Compound  Symmetry  System  Functional  Remark  WF [eV]  experiment
TaNbN2  #44  (100)-oriented surface, 8.9 Å thick film  PBE  -  4.26  -
W3GeSi5  #42  (010)-oriented surface, 20.5 Å thick film  PBEsol  -  4.41  -
AuIn4  Ccce  (110) surface, 8.5 Å film  r2SCAN  -  4.04  -
NbW2S6  #8  nanosheet, N = 2 layers  PBE  -  5.80  -
FeNiB2  #31  (100)-oriented surface, 4.6 Å thick film  PBEsol  doubtful  5.16  -
YInN2  #123  (110)-oriented surface, 9.5 Å thick film  PBE  -  3.61  -
rhombohedral Sb  #166  (11-20)-oriented surface, 8.8 Å thick film  PBE+D4  -  4.37  Sb (R-3m): work function 4.55 eV (polycrystal, preferred literature value)
Al2Cu  #12  (100)-oriented surface, 4.0 Å thick film  LDA  -  4.44  -
FePdSi2  P21  (001) surface, 18.7 Å film  optB86b-vdW  doubtful  4.80  -
CuSn4  -  film with its surfaces parallel to the (110) planes, ~8 Å thick, outermost Sn replaced by In  PBEsol  doubtful  4.20  -
TiMoN2  #187  (11-20)-oriented surface, 4.3 Å thick film  LDA  -  4.24  -
CaNi2Si2  I4/mmm  (100) surface, 8.0 Å film  LDA  -  4.17  -
CdH2  #225  (111)-oriented surface, 11.7 Å thick film  PBE  doubtful: the cells may differ in a second way, such as a distortion that only some of them made, so their differences needn't come from the stated change  4.02  -
TaAs  #109  (110)-oriented surface, 6.1 Å thick film  HSE06  -  4.15  -
HfTiN  Cmmm  (100) surface, 3.5 Å film  PBEsol  -  3.85  -
NiAs-type SnCu  P63/mmc  (10-10) surface, 3.6 Å film  r2SCAN  -  4.39  -
KPtS6I  #149  (11-20)-oriented surface, 9.2 Å thick film  PBEsol  -  5.19  -
NiFe  #51  (001)-oriented surface, 8.6 Å thick film  PBEsol  -  4.65  -
NbIrSi  #62  (001)-oriented surface, 10.9 Å thick film  PBEsol  -  4.37  -
NbMo2  #164  (10-10)-oriented surface, 13.1 Å thick film  AM05  doubtful: the cells may differ in a second way, such as a distortion that only some of them made, so their differences needn't come from the stated change  3.75  -
Ni3Sn  #59  (100)-oriented surface, 8.6 Å thick film  PBE  -  4.71  -
Cr2Al  -  film with its surfaces parallel to the (110) planes, ~8 Å thick, outermost Al replaced by Mg  PBEsol  -  4.26  -
Cr3Te4  C2/m  (110) surface, 7.5 Å film  PBEsol  -  4.68  Cr3Te4 (C2/m): work function 5.49 eV (film, 7 nm, synchrotron photoemission)
MnP-type PtGe  -  (001)-oriented surface, 9.3 Å thick film  PBEsol  -  4.71  -
Ti2CN  #123  (110)-oriented surface, 12.9 Å thick film  rev-vdW-DF2  -  3.85  -
MoPAs  #36  (010)-oriented surface, 17.3 Å thick film  r2SCAN  -  4.88  -
trigonal Te  P3221  (0001) surface, 9.9 Å film  PBEsol  -  4.43  Te (hexagonal, P3121): work function 4.95 eV
Ta2NbGe6  #21  (001)-oriented surface, 13.5 Å thick film  PBEsol  -  4.42  -
NiCoO2  R-3m  (11-20) surface, 5.6 Å film  r2SCAN  -  4.56  -
BeNi  -  film with its surfaces parallel to the (110) planes, ~11 Å thick, outermost Be replaced by Ti  optB88-vdW  -  3.80  -
Re  #194  (0001)-oriented surface, 15.7 Å thick film  PBE  -  5.06  Re (hcp, P63/mmc): work function 5.5 eV ((0001) face, highest reported value)
CoFe  #65  (100)-oriented surface, 9.9 Å thick film  PBE  -  4.02  -